Mn3FeCoGe3 in P6322 by rMS-RPBEl -> net magnetization 1.5 μB per atom
V2NiCuO7 in Cc by GGA-PBEsol (remark: doubtful: two programs disagree under PBEsol) -> net magnetization 0.3 μB per atom
CoCaSb2, (101) slab, thickness: approx. 8 Å, indexing: ordered cell by DFT-LDA -> net magnetization 0.0 μB per atom
Cr5RbS8 in C2/m by HSE -> net magnetization 1.1 μB per atom
VTiTa4O12 in Cm by BEEF-vdW -> net magnetization 0.2 μB per atom
NiFeSe4 in C2/m by DFT-LDA -> net magnetization 0.2 μB per atom
L12 GaFe3 by WC -> net magnetization 1.7 μB per atom
Co8NiPt2 in Cm by GGA-PBEsol -> net magnetization 1.4 μB per atom
TiGdO3 in Pnma by r²SCAN (remark: doubtful: the cells may be in different spin or electronic states, so their differences needn't come from the stated change) -> net magnetization 1.6 μB per atom; vs experimental value: saturation moment per atom 1.216 μB (single crystal, 5 K, vibrating-sample magnetometry at 9 T)
FeLaBaO4 in I4mm by GGA-PBEsol -> net magnetization 0.5 μB per atom
CrCuSrAs2(1 0 0) surface in I-4m2, 4.0 Å thick layer by r2SCAN+rVV10 -> net magnetization 0.6 μB per atom
SnV2TaS8 in P2/m by r²SCAN -> net magnetization 0.2 μB per atom
FeScSi(1 0 0) surface in I4/mmm, 5.8 Å thick layer by HISS -> net magnetization 0.6 μB per atom
Hf3Ti2In, (010) film, about 13 Å thick ({110} on the underlying tetragonal axes), with Zr for the outermost Ti by GGA-PBEsol -> net magnetization 0.1 μB per atom
Cu2PtFe(1 0 0) surface in I-4m2, 7.4 Å thick layer by vdW-DF-C09 -> net magnetization 0.8 μB per atom
Co3NiCu2 in Pm by HSE -> net magnetization 1.2 μB per atom
potassium hexabromoiridate(IV) in C2/m, (0 0 1)-oriented surface, 11.9 Å thick layer by GGA-PBEsol -> net magnetization 0.1 μB per atom
Ni2CaO5(1 0 0) surface in Pmmn, 3.6 Å thick layer by HSE -> net magnetization 0.2 μB per atom
AlCo4B in I422 by PBEsol+SOC -> net magnetization 0.7 μB per atom
NiRhTi2Sb2(11-20) surface in R3m, 4.2 Å thick layer by r²SCAN -> net magnetization 0.2 μB per atom
Li2NiO3 in C2/m, (010) surface, 12.6 Å film by r²SCAN -> net magnetization 0.2 μB per atom
ZnMn2O6(10-11) surface in P-31m, 11.9 Å thick layer by GGA-PBEsol -> net magnetization 0.4 μB per atom
UNa2O3(0 1 0) surface in C2/m, 15.3 Å thick layer by r²SCAN -> net magnetization 0.3 μB per atom
Pt18Fe4CrV in I4/mmm by GGA-PBEsol (remark: not the ground state) -> net magnetization 0.9 μB per atom
Ga3Co4Mg(11-20) surface in R-3m, 6.1 Å thick layer by HSE -> net magnetization 0.8 μB per atom
Pt4PdFe4 in I4/mmm by GGA-PBEsol -> net magnetization 1.4 μB per atom
Ni3CoPt4Mn in Imm2 by HSE -> net magnetization 1.2 μB per atom
Ni6PdPt2(1 0 0) surface in P4_2/mnm, 3.8 Å thick layer by PBEsol+SOC -> net magnetization 0.7 μB per atom
TiMn2Ga5 in I4/mmm, (100) surface, 7.6 Å film by HSE -> net magnetization 1.0 μB per atom
Ni4Co in C2/m by GGA-PBEsol -> net magnetization 0.8 μB per atom
Fe2Pd6Cu in Fmmm by GGA-PBEsol -> net magnetization 0.9 μB per atom
Ca3CuN2S in P4/mmm by r2SCAN+rVV10 -> net magnetization 0.1 μB per atom